Task: estimate the PBEsol result for SrNiZnAl2 (space group I4mm) (remark: without LO-TO splitting).
Answer: top zone-centre optical mode 296 1/cm

Task: estimate the HISS result for D1a MoNi4 (-1.5% (001) biaxial strain).
Answer: volume per atom 11.0 A^3/atom
When unstrained MoNi4 (I4/m) is measured, the volume is 11.66 Å³/atom (diffraction).

Q: What does PBEsol give for orthorhombic CuSn4 (space group Ccce) (+2% strain applied along the [010] axis) (remark: without LO-TO splitting)?
A: The top zone-centre optical mode is 153 1/cm.

Q: What does PBEsol give for tetragonal Cs2SeI4 (space group I4/mmm)?
A: The min. optical phonon freq. at Γ (imag. as negative) is 14.38 1/cm, the orientationally averaged electronic relative permittivity εr,∞ is 4.055 and the n_avg (long-wavelength limit, mean over directions) is 2.014.

Q: What does r2SCAN+D4 give for MgInAlSe2S2 (space group C2)?
A: The orientationally averaged electronic relative permittivity εr,∞ is 4.939 and the n_avg (long-wavelength limit, mean over directions) is 2.222.

Q: What does r2SCAN give for trigonal Sr3Ag2Zn2P4 (space group P-3m1)?
A: The average DOS within approximately ±0.4 eV of the Fermi level is 0.061 states/eV per atom, the shear modulus (VRH average) is 40.67 GPa, the aggregate Young's modulus Y (VRH) is 100.8 GPa, the C11 is 134.2 GPa, the C12 is 44.96 GPa and the C13 is 32.00 GPa.

Q: What does PBEsol give for rhombohedral Na2LaO6I (space group R-3)?
A: The bulk modulus is 93 GPa.

Task: estimate the SCAN0 result for rhombohedral Sr2AuAs (space group R3m).
Answer: computed electronic band gap 1.44 eV